Crystal; Symmetry; Case; Method; Calculated VBM–CBM gap [eV]; expt.
Ba₂ZrTiO₆; P4mm, tetragonal; -2.4% (001) biaxial strain; DFT-PBE; 1.85; unstrained Ba2ZrTiO6 (alloy, Pm-3m): band gap = 3.3 eV (diffuse reflectance)
HfZrCN; Cm, monoclinic; -; DFT (LDA); 0.00; -
S; P3221; +0.75% biaxial strain in the (0001) plane; HSE06@PBE; 2.98; unstrained S (Fddd): band gap = 2.5 eV
Nb6CoCu; Pm-3; -1.6% uniaxial strain along [001]; revTPSS; 0.00; -